DFT (PBEsol) run on tetragonal ordered Al0.75In0.25N in I4/mmm, No. 139, -1.2% uniaxial strain along [001] finished: electron band mass = 0.33 m_e
DFT (PBE) run on tetragonal CdSnSSe in P4/mmm, No. 123 finished: lowest Γ-point phonon frequency excluding acoustic modes (imaginary reported as negative) = -35.69 cm^-1
DFT (r2SCAN) run on CoNi3Si8 in C2/m, -2% biaxial strain in the (100) plane finished: DOS within ~0.4 eV of EF = 0.153 states/eV per atom
PET-OMat-S (machine-learned potential) run on hexagonal Cu2SbBi in P-6m2, No. 187 finished: average volume per atom = 21 Å3/atom
DFT (PBEsol) run on ZrSnS4, sheet, +3% uniaxial strain in its plane, at right angles to a shortest lattice vector (remark: doubtful) finished: lowest Γ-point phonon frequency excluding acoustic modes (imaginary reported as negative) = 25.01 cm^-1
DFT (r2SCAN) run on TiTaRu2 in Pmma finished: DOS within ~0.2 eV of EF = 0.621 states/eV per atom
vdW-DF-cx run on monoclinic ordered TiSi0.625Ge0.375 in P2/m, No. 10 finished: DOS within ~0.4 eV of EF = 0.563 states/eV per atom
DFT (PBE) run on orthorhombic SiO2 in Imma, No. 74, +1.6% biaxial strain in the (100) plane, other dimensions held (remark: doubtful) finished: hole eff. mass (directional harmonic avg.) = 2.043 m_e
DFT (PBE) run on tetragonal ordered Sc0.5Al0.5N in P4/mmm, No. 123 finished: heat of formation = -1.4 eV per atom
AM05 run on hexagonal Mn2P in P-62m, No. 189, no spin finished: average volume per atom = 11 Å3/atom [observed: Mn2P (P-62m): volume 12.26 Å³/atom (diffraction)]
vdW-DF-cx run on B-Ta2O5, at 2 GPa finished: electron band mass = 1.49 m_e
DFT (r2SCAN) run on TaSe2, sheet, -1.5% uniaxial strain along a shortest lattice vector finished: work function φ = 5.5 eV
MACE-MPA-0 (machine-learned potential) run on orthorhombic Co2PtNi5 in Cmmm, No. 65 finished: bulk elastic modulus = 220 GPa
DFT (PBE) run on FeB-type TiSi, -2.25% biaxial strain in the (001) plane finished: a = 6.387 Å, cell length b = 3.565 Å, lattice parameter c = 5.065 Å, density = 4.375 g/cm3, mean nearest-neighbour (NN) spacing = 2.457 Å, distance from silicon to the closest atom in its first coordination shell = 2.377 Å [observed: TiSi (Pnma): a = 6.55, b = 3.64, c = 4.99 Å (published cell of synthetic TiSi, on the paper's own axes); unstrained TiSi (orthorhombic, Pnma): density 4.34 g/cm³ (printed as specific gravity)]
PET-OMAD-S (machine-learned potential) run on ZrGeSiN4 in I212121 finished: average volume per atom = 11 Å3/atom
DFT (LDA) run on cubic Zr3Sc in Pm-3m, No. 221, +3.38% shear strain between [110] and [001] finished: total density of states (TDOS) at EF = 1.399 states/eV per atom, energy relative to the unstrained structure = 3.816 meV per atom, shear stress = 1.627 GPa
hybrid DFT (HSE06) run on trigonal Cd4SSeTe2 in P3m1, No. 156, -2% uniaxial strain along [0001] finished: calculated energy gap = 0.8 eV
rev-vdW-DF2 run on rhombohedral PbSi4CGe4 in R3m, No. 160, at 6 GPa finished: average volume per atom = 19 Å3/atom
DFT (PBEsol) run on triclinic Sn2SiGeSe8 in P-1, No. 2 finished: a = 6.421 Å, cell length b = 6.483 Å, lattice parameter c = 7.074 Å, density = 5.502 g/cm3, mean nearest-neighbour (NN) spacing = 2.521 Å, distance from selenium to the closest atom in its first coordination shell = 2.363 Å
DFT (PBEsol) run on monoclinic BAl3N4 in Cm, No. 8 finished: calculated lowest direct bandgap = 3.852 eV
rev-vdW-DF2 run on rhombohedral CuGaTe2 in R3m, No. 160 finished: DOS within ~0.2 eV of EF = 0.526 states/eV per atom, average vF = 6.750 10⁵ m/s
PET-OMat-S (machine-learned potential) run on CoAgCu2 in P4/mmm, at 5 GPa finished: average volume per atom = 13 Å3/atom
PBE+U run on cubic NaLaTi2O6 in Fm-3m, No. 225 (remark: doubtful: it includes the strain energy of another functional's geometry) finished: relative energy vs. the P4/mmm polymorph = 38.34 meV per atom
RPBE+D3 run on monoclinic ordered Ge0.5Si0.5O2 in P21, No. 4, +1.6% uniaxial strain along [001], other dimensions held (remark: doubtful) finished: hole eff. mass (directional harmonic avg.) = 2.717 m_e